When TaNbRu6 (space group P4/mmm) (+1.6% biaxial strain in the (001) plane) is calculated with PET-MAD-S 1.6 (machine-learned potential), the strain-induced change in total energy is 4.319 meV atom⁻¹ and the average in-plane stress (tensile positive) is 2.985 GPa. We ran PW91 on a 2D sheet of diantimony trisulfide (under an in-plane biaxial strain of -1%) and found that its ionisation energy is 6.14 eV. We ran PBEsol on monoclinic NiTi3Si4 (space group Pm) and found that its V/N is 13.7 Å^3/atom. When trigonal Ti2ZrN3 (space group P-3m1) ((0001) in-plane biaxial strain of +3%) is calculated with PBEsol, the density of states within about 0.2 eV of the Fermi energy is 0.379 states/eV per atom, the strain-induced change in total energy is 26.38 meV atom⁻¹ and the average in-plane stress (tensile positive) is 13.64 GPa. We ran LAK on BAlN2 (space group R3m) and found that its computed minimum direct band gap is 5.095 eV. When tetragonal Na2LiSbI6 (space group P4/m) is calculated with PET-MAD-S 1.6 (machine-learned potential), the formation enthalpy is -1.04 eV/atom. When tetragonal rubidium dihydrogen orthophosphate (space group I-42d) is calculated with r2SCAN, the computed Eg is 6.20 eV. In experiments on AlN (P63mc), the bulk modulus is 201 GPa (ceramic, hot pressed, 1% porosity). We ran rev-vdW-DF2 on hexagonal aluminium nitride (space group P63/mmc) (relaxed from the NiAs structure type) and found that its bulk elastic modulus is 245 GPa. We ran PBEsol on trigonal Cu5Co6Ru3 (space group P3m1) (+0.5% strain applied along the [0001] axis) and found that its cell length a is 2.553 Å, its cell length c is 28.63 Å, its volumetric mass density is 10.02 g/cm^3, its average nearest-neighbor distance ⟨dNN⟩ is 2.485 Å, its minimum distance from Co to its nearest neighbors is 2.409 Å and its first-shell Co bond distance (max.) is 2.553 Å. When orthorhombic CoFeMn2P2 (space group Pmc21) is calculated with PBE, the formation enthalpy is -0.60 eV/atom. Experimentally, TaNO (C2/m) has an optical gap of 2.15 eV (roughly, at an unstated temperature). When γ-TaNO is calculated with PBE, the computed Eg is 2.26 eV. When rhombohedral NiCo3Ge4 (space group R3) ((0001) in-plane biaxial strain of -0.8%) is calculated with PBE, the computed Eg is 0.00 eV. We ran PBE on orthorhombic WGeSi (space group Amm2) (+1% strain applied along the [010] axis) (remark: doubtful) and found that its density of states within about 0.4 eV of the Fermi energy is 0.202 states/eV per atom. In the lab, Ta (Im-3m) shows a melting point of 2990 °C (bcc, approximate). When cubic elemental tantalum (space group Im-3m) is calculated with PBEsol, the density of states within about 0.2 eV of the Fermi energy is 1.305 states/eV per atom, the average band velocity magnitude at EF is 6.147 10⁵ m/s and the melting temperature Tm is 3025 K. When orthorhombic caesium lead chloride (space group Pnma) is calculated with PBE0@PBE, the computed minimum direct band gap is 5.171 eV. We ran r2SCAN+rVV10 on trigonal NbTaCN (space group P3m1) and found that its density of states within about 0.2 eV of the Fermi energy is 0.564 states/eV per atom.